PBEsol gives Cr2Te3 in R-3 (+1% biaxial strain in the (11-20) plane) a magnetic moment of 1.21 μB/atom. As measured, unstrained CrTe1.5 (alloy, P-31c) has a saturation moment per atom of 0.72 μB (5 K, magnetisation isotherm). r²SCAN predicts that CrFeAlSb in P21 (+2% uniaxial strain along [001]) has a magnetic moment of 1.13 μB/atom. LDA gives Cu₂TiCo in Pmmm (on the lattice of CoNiCu2) a magnetic moment of 0.00 μB/atom. PBEsol gives FeNi2 in I4/mmm a magnetic moment of 1.24 μB/atom. Measurements on FeNi2 (alloy, Fm-3m) find a saturation moment per atom of 1.444 μB (2 K, SQUID). HSE03 gives 2H-NiAgO₂ in P6₃/mmc a magnetic moment of 0.25 μB/atom. revPBE predicts that Cr2F5 in C2/c (-1.5% uniaxial strain along [010]) has a magnetic moment of 1.00 μB/atom. r²SCAN gives CoCuRh4O8 in F-43m a magnetic moment of 0.29 μB/atom. vdW-DF2 gives CoMgO₂ in R3̄m (at 8 GPa) a magnetic moment of 0.75 μB/atom. PBE predicts that VTiNb₂O₈ in Cm (-2.4% biaxial strain in the (001) plane) has a magnetic moment of 0.17 μB/atom. r²SCAN predicts that KNiW2O8 in P-3m1 has a magnetic moment of 0.00 μB/atom. HSE06 gives ordered Ge₀.₅Si₀.₅CrTe₃ in R3 a magnetic moment of 0.60 μB/atom. r²SCAN predicts that L10 CoPt in P4/mmm has a magnetic moment of 1.20 μB/atom. As measured, it has a net moment of 1.2 μB/atom.